DFT results

Task: estimate the GGA-PBEsol result for trigonal CdMgSSe in P3m1 (+3.6% uniaxial strain along [11-20]).
Answer: lowest Γ-point phonon frequency excluding acoustic modes (imaginary reported as negative) 46.64 cm^-1, one-third of the trace of the high-frequency dielectric tensor 5.470 and long-wavelength index of refraction (isotropic average) 2.339

Task: estimate the GGA-PBEsol result for orthorhombic V3Ta2CN4 in Amm2.
Answer: density 10.26 g/cm3, mean NN distance 2.112 Å, unit cell dimension a 2.734 Å, b lattice parameter 2.833 Å, c 24.36 Å and average distance from the V site to its 6 nearest neighbors 2.101 Å

Q: What does GGA-PBE give for orthorhombic Au2Cs2Br5Cl in Fmm2 (+1.5% biaxial strain in the (001) plane)?
A: The E(ε) − E(0) is 0.859 meV/atom and the mean in-plane stress σ∥ (positive = tensile) is 0.281 GPa.

Q: What does MACE-MPA-0 (machine-learned potential) give for orthorhombic PdPt5Ge2Si in Amm2?
A: The incompressibility is 197 GPa.

Task: estimate the rev-vdW-DF2 result for trigonal niobium tungsten molybdenum sulfide NbW2MoS8 in P3m1 (at 2 GPa).
Answer: calculated bandgap energy 0.00 eV

Task: estimate the GGA-PBEsol result for tetragonal intermetallic Fe5Co4Ni in P4/mmm (-0.5% biaxial strain in the (001) plane).
Answer: net magnetization 2.12 μB per atom
In the lab, unstrained Fe5Co4Ni (alloy, Im-3m) shows a saturation moment per atom of 2.126 μB (300 K, VSM saturation at room temperature).

Task: estimate the MACE-MPA-0 (machine-learned potential) result for monoclinic platinum iridium silicide Pt3IrSi4 in Pm.
Answer: V/N 15.0 Å³/atom

Task: estimate the GGA-PBE result for monoclinic cadmium gallium tin oxide Cd3Ga2SnO8 in Cm (-1% biaxial strain in the (100) plane).
Answer: maximum first-shell bond length around cadmium 2.821 Å and relative change in the (100) interplanar spacing 0.925 %